Within r2SCAN, a neutral Ge interstitial in GeBi4Te7 (P-3m1, No. 164) (36 atoms/cell) (remark: doubtful: the moment doesn't fit the electron count, so bands are partly filled on this k-mesh) is found to have a calculated widest gap in the density of states around E_F of 0.503 eV and a calculated energy gap between occupied and unoccupied states of 0.000 eV. Experimentally, undoped GeBi4Te7 (P-3m1) has a band gap of 0.21 eV (powder, temperature dependence of resistivity in the intrinsic region).
Within PET-OMAD-S (machine-learned potential), Li5Mg (P-6m2, No. 187) is found to have a cell volume per atom of 20.6 A^3/atom.
Within WC, a two-dimensional crystal of ZnBr2 is found to have an electron affinity of 3.58 eV.
Within LDA, Ge3SSeTe (Cm) is found to have a calculated widest gap in the density of states around E_F of 0.550 eV and a calculated energy gap between occupied and unoccupied states of 0.550 eV.
The (11-20) surface of LiMgH3 (R3c) (5.0 Å film) was studied in PBE+D3, where its electron affinity equals 2.23 eV.
Within HSE06@PBE, the (11-20) surface of Cd2SSe (R3m) (6.3 Å film) is found to have a calculated electronic band gap of 2.45 eV.
NaLaTi2O6 (Amm2, No. 38) was studied in PBE, where its cell volume per atom equals 12.0 A^3/atom.
Within SevenNet-0 (machine-learned potential), the bronze-phase TiO2 (001) surface (12.5 Å thin film) is found to have a γ_surf of 0.36 J m-2. In the lab, TiO2 (rutile, P42/mnm) shows a mean surface energy of 2.2 J/m² (anhydrous surface).
A neutral vacancy on the Sn sublattice (site 1 of 2) in SnSiO4 (P2, No. 3) (36 atoms/cell) was studied in PBEsol0, where its calculated widest gap in the density of states around E_F equals 2.237 eV, its calculated energy gap between occupied and unoccupied states equals 0.943 eV, its total spin moment m_s of the cell equals 2 Bohr magnetons and its maximum local spin moment equals 0.411 Bohr magnetons.
A two-dimensional crystal of AlCl3 (C2/m, No. 12) (2-layer) was studied in r²SCAN+rVV10, where its ionisation energy equals 8.19 eV.
the Hf2CN (110) surface (P4/mmm, No. 123) (4.6 Å thin film) was studied in PBE, where its γ_surf equals 1.73 J m-2.
the NbAs2 (100) surface (C2/m, No. 12) (16.4 Å thin film) was studied in HSE06, where its calculated electronic band gap equals 0.00 eV. In the lab, bulk NbAs2 (C2/m) shows a band gap of 0 eV (a metal, no gap).
Bi4S4BrCl3 (Pm, No. 6) was studied in PBE+D3(BJ), where its harmonic mean of the directional hole effective masses equals 0.735 m_e and its mixing enthalpy with respect to Pnma BiSBr and Pnma BiSCl equals 1.632 meV per atom.
A neutral vacancy on the Ti sublattice in TiTa3Al2C2 (P3m1, No. 156) (32-atom supercell, referenced to the pure elements) was studied in TPSS (remark: doubtful: it includes the strain energy of another functional's geometry), where its ΔE_f equals 5.01 eV.
A thin (100)-oriented layer of Zr3Si2 (t ≈ 11 Å, outermost Si atoms replaced with Ga) was studied in PBE, where its calculated electronic band gap equals 0.00 eV.
Within PET-OMat-S (machine-learned potential), the Sb4SeTe5 (010) surface (Cm, No. 8) (4.2 Å thin film) is found to have a γ_surf of 0.13 J m-2.